r2SCAN gives Pd2Ir3Ni2 (R3m) an atomic volume of 13.4 Å3/atom. r2SCAN gives Co2AgGe4 (R-3m) an atomic volume of 15.6 Å3/atom. r2SCAN gives Ta6Bi2P (P-62m) an atomic volume of 18.8 Å3/atom. HSE06 predicts that TaCo (Pmma) has an atomic volume of 13.8 Å3/atom. r2SCAN+SOC predicts that ordered BaMg0.75Zn0.25 (P4/mmm) has an atomic volume of 39.7 Å3/atom. r2SCAN gives Ba3Mg6Pt3Ag2Au (Fmm2) (-3% biaxial strain in the (010) plane) an atomic volume of 23.6 Å3/atom. PBEsol gives θ-TaN (P-6m2) an atomic volume of 10.7 Å3/atom. In the lab, TaN (P-6m2) shows a volume of 10.78 Å³/atom (diffraction). PBEsol gives HgZn4Te5 (R3m) (-1% uniaxial strain along [0001]) an atomic volume of 29.1 Å3/atom. PBEsol gives cubic perovskite KNiF3 an atomic volume of 12.6 Å3/atom. PET-OMat-S (machine-learned potential) predicts that Mn3Co4Al (Cmcm) has an atomic volume of 11.5 Å3/atom. r2SCAN gives PtCu3 (Pmm2) (-1% uniaxial strain along [010]) an atomic volume of 12.6 Å3/atom. MS-PBEl gives NaCl-type NpN an atomic volume of 13.9 Å3/atom.